According to DFT (PBE), the neutral point defect v_Al in aluminum (27-atom cell, from the pure elements) (remark: doubtful: it includes the strain energy of another functional's geometry) has a formation energy of 0.55 eV. As measured, Al (Fm-3m) has a vacancy formation energy of 0.66 eV (by positron annihilation).